With PBEsol, we obtain for Ni3B2 (space group Immm, no. 71) a volume of 8.3 Å3/atom.
Calculations on GaAl3N2P2 (space group P3m1) (+1.5% biaxial strain in the (11-20) plane) with MACE-MPA-0 (machine-learned potential) yield a volume of 15.8 Å3/atom.
With PET-OMAD-S (machine-learned potential), we obtain for Al3GaSe6 (space group Cm) (+3% biaxial strain in the (001) plane) a volume of 28.7 Å3/atom.
Calculations on Al3Mo13 (space group Amm2, no. 38) with MACE-MPA-0 (machine-learned potential) yield a volume of 15.6 Å3/atom.
Calculations on PtAu (space group Pm-3m, no. 221) with PBEsol yield a volume of 16.0 Å3/atom.
With r2SCAN, we obtain for Mn3Fe2Pd (space group P3m1, no. 156) (remark: not the ground state) a volume of 14.2 Å3/atom.
Calculations on Zn3SnPb2As3Sb3 (space group Cm, no. 8) with r2SCAN yield a volume of 29.1 Å3/atom.
With PET-MAD-S 1.6 (machine-learned potential), we obtain for NaTlAs (space group C2/m) a volume of 26.3 Å3/atom.
With HISS, we obtain for GaIn3AlN5 (space group R3m, no. 160) a volume of 13.3 Å3/atom.
Calculations on AuAsO4 (space group C2/c, no. 15) with r2SCAN yield a volume of 15.3 Å3/atom.
With MACE-MPA-0 (machine-learned potential), we obtain for Co2NiIrAl4 (space group Pmm2, no. 25) a volume of 12.3 Å3/atom.
With r2SCAN, we obtain for Ac2La4O8IBr (space group I4/mmm) a volume of 21.3 Å3/atom.
Calculations on MgHg2ZnTe4 (space group R3m, no. 160) with PBEsol yield a volume of 32.6 Å3/atom.
As measured, unstrained Al2SiO5 (P-1) has a volume of 9.17 Å³/atom (diffraction). Calculations on kyanite (Al2SiO5) (space group P-1) (+2% biaxial strain in the (001) plane) with PBEsol yield a volume of 9.5 Å3/atom.
Calculations on Ca2TeSe (space group P4/mmm) with r2SCAN+rVV10 yield a volume of 26.9 Å3/atom.
Calculations on Ba2Lu2S5 (space group Ima2, no. 46) with PBEsol yield a volume of 28.4 Å3/atom.
Calculations on V6Cr2Mo3In (space group Immm, no. 71) (at 6 GPa) with r2SCAN yield a volume of 13.6 Å3/atom.
Measurements on ICl3 (P-1) find a volume of 29.24 Å³/atom (123 K, diffraction). Calculations on ICl3 (space group P-1) with HSE06+D3 yield a volume of 33.5 Å3/atom.
Calculations on fcc Xe with HSE06+D3 yield a volume of 71.6 Å3/atom.
In the lab, Cs2KTiF6 (Fm-3m) shows a volume of 18.93 Å³/atom (diffraction). With r2SCAN, we obtain for Cs2KTiF6 (space group Fm-3m, no. 225) a volume of 18.8 Å3/atom.
With PBEsol, we obtain for Pt2Ni2CoRu3 (space group I4mm, no. 107) a volume of 12.7 Å3/atom.
With r2SCAN+D3(BJ), we obtain for NbVI6 (space group P-31m, no. 162) a volume of 36.0 Å3/atom.
Calculations on CaRhPdGe2 (space group I-4m2, no. 119) with r2SCAN yield a volume of 18.2 Å3/atom.
With r2SCAN, we obtain for TaNb2VO10 (space group Cm, no. 8) (at 4 GPa) a volume of 12.7 Å3/atom.